Simulation summary

| formula | space group | case | method | remark | result | experiment |
|---|---|---|---|---|---|---|
| HfZr2N3 | P-3m1 | (10-10) surface plane, 11.1 Å film | r²SCAN+rVV10 | - | work function φ 3.9 eV | - |
| Nb3SnSe5S3 | - | sheet | PBEsol | - | formation enthalpy -0.7 eV/atom | - |
| VCo2NiSi2 | P2_1/m | (010) surface plane, 3.5 Å film | PBEsol | - | surface energy 2.4 J m-2 | - |
| IrCu2Al3 | Cmmm | - | PBEsol | - | N(E) within ~0.2 eV of E_F 0.249 states/eV per atom | - |
| Cd2HgF6 | Immm | (100) surface, 7.7 Å film | PBEsol | - | conduction band minimum below the vacuum level 5.4 eV | - |
| gupeiite (triiron silicide) | - | (110) surface plane, 3.9 Å film | PBE | - | N(E) within ~0.2 eV of E_F 1.083 states/eV per atom; spin polarization near the Fermi level -51.63 %; largest on-site spin moment 2.686 μ_B | - |
| AgAlSSe | Cc | - | PBEsol | - | computed largest eigenvalue gap in the neighborhood of the Fermi level 1.321 eV; computed highest occupied to lowest unoccupied eigenvalue gap 1.321 eV | - |
| Al2NP | R3m | (11-20) surface, 6.9 Å film | PBEsol | doubtful: it includes the strain energy of another functional's geometry | surface energy 0.6 J m-2 | - |
| ThBiSe | P4/nmm | (001) surface plane, 8.7 Å film | r²SCAN | - | surface energy 0.7 J m-2 | - |
| ZrBr4 | P2/c | - | LDA | - | electron band mass 2.18 m0 | - |
| ordered W0.5Mo0.5S2 | Pmmn | atomically thin sheet, 1 layer | LDA | - | conduction band minimum below the vacuum level 4.4 eV | - |
| CoFe | Cmme | (110) surface, 9.1 Å film | WC | - | N(E) within ~0.2 eV of E_F 0.967 states/eV per atom; spin polarization near the Fermi level -60.49 %; largest on-site spin moment 2.910 μ_B | - |
| TiSiC2 | P3m1 | substitutional Nb on the Ti site (NbTi) (site 3 of 3), 1 in 9 | PBEsol | doubtful: the moment doesn't fit the electron count, so bands are partly filled on this k-mesh | computed largest eigenvalue gap in the neighborhood of the Fermi level 0.551 eV; computed highest occupied to lowest unoccupied eigenvalue gap 0.000 eV | - |
| Li4H8O4BrCl3 | Pm | - | PBEsol | - | formation enthalpy -1.4 eV/atom | - |
| ordered W0.5Mo0.5Se2 | Pmmn | atomically thin sheet, 1 layer | PBE+D3(BJ) | - | conduction band minimum below the vacuum level 3.6 eV | - |
| yttrium orthoaluminate | R-3c | - | PET-OMat-S (machine-learned potential) | - | mean atomic volume 10 Å³/atom | YAlO3 (P63/mmc): volume = 12.34 Å³/atom (diffraction) |
| D022 niobium trialuminide | - | substitutional Zr on the Nb site (ZrNb), 1 in 9 | LDA | - | energy of substitution -0.1 eV | - |
| pyrite-type silicon diphosphide | - | substitutional Ge on the Si site (GeSi), 1 in 8 | PBEsol | - | lattice parameter a 5.727 angstrom; average bond length at the dopant site (6 nearest neighbors) 2.478 angstrom; relative change in volume per atom 1.439 % | - |
| PdZnAl4 | I422 | substitutional Cd on the Zn site (CdZn), 1 in 4 | LDA | doubtful: it includes the strain energy of another functional's geometry | energy of substitution 0.9 eV | - |
| beta-platinum(II) iodide | P2_1/c | (001) surface plane, 13.6 Å film | HSE06@PBE | - | conduction band minimum below the vacuum level 5.2 eV | - |
| ordered In0.5Ga0.5P0.5As0.5 | Pmn2_1 | (100) surface plane, 4.1 Å film | HSE06@PBE | - | VBM depth below vacuum 5.8 eV | - |
| ordered Mg0.25Cd0.5Zn0.25O | Pm | - | PBEsol | - | computed largest eigenvalue gap in the neighborhood of the Fermi level 0.488 eV; computed highest occupied to lowest unoccupied eigenvalue gap 0.488 eV | - |
| β-TaNO | P21/c | (001) surface, 7.7 Å film | PBE0@PBE | - | VBM depth below vacuum 8.0 eV | - |
| InGaNSb | P3m1 | (11-20) surface, 3.9 Å film | PBE+D4 | - | VBM depth below vacuum 4.9 eV | - |